DFT results

Q: What does the study of doping limits (r2SCAN+rVV10, against HSE06's band edges) give for HfSe2Cl2 (C2/m)?
A: The n-type doping limit below the conduction band minimum is -0.02 eV and the lowest Fermi level attainable by p-type doping, referenced to the VBM is -0.67 eV.

Q: What does DFT-r2SCAN give for the (120) AgCd2GaS4 surface (Pmn2_1)?
A: The surface formation energy is 0.39 J/m².

Q: What does r2SCAN+rVV10 give for the (010) SrCaSn surface (Pnma) (against: InP)?
A: The IE (semilocal DFT) is 3.38 eV and the E_vac − E_CBM (semilocal DFT) is 2.86 eV.

Q: What does DFT-r2SCAN give for LiLa2TaO6 (P21/c)?
A: The modulus of rigidity is 57 GPa and the E-modulus is 145 GPa.

Task: estimate the r2SCAN+U result for La8Cu7CoO24 (Pm-3m).
Answer: ρ 7.30 g/cc, E_hull (compound itself excluded from the hull) 40 meV/atom and D(EF) 0.04 per eV per atom

Q: What does DFT-r2SCAN give for the (101) Ca7NbSi2N9 surface (P2_1/m)?
A: The ionization energy is 3.42 eV.

Q: What does DFT-r2SCAN give for interstitial F in La3Mg5 (Cmmm)?
A: The binding energy (BE) of one additional F atom is 5.32 eV, the volume occupied by a single inserted F atom is -17.3 Å³ and the change in the cell's net magnetic moment due to a single fluorine interstitial is 0.00 μB.

Task: estimate the DFT-r2SCAN result for ZrNi2Al5 (I4/mmm).
Answer: V/N 14.5 Å³ per atom

Task: estimate the DFT-r2SCAN result for Ti4SnO10 (P1) (spin-restricted).
Answer: ρ 4.82 g/cc and E_coh per atom 6.37 eV/atom

Q: What does DFT-r2SCAN give for MgAl2SiN4 (I-42m)?
A: The ρ is 3.21 g/cc, the E_hull (compound itself excluded from the hull) is 43 meV/atom and the E_coh per atom is 5.55 eV/atom.

Q: What does the study of adsorption in HSE06 (starting from r2SCAN's structures) give for the (10-14) La2CSe surface (R-3m) (slab: large) (remark: at this coverage)?
A: The Ead of H using HSE06 is -1.11 eV.

Q: What does vdW-DF-cx give for Ta2Se (P4/nmm)?
A: The V/N is 18.5 Å³ per atom.
Experiment gives it a volume of 18.67 Å³/atom (diffraction).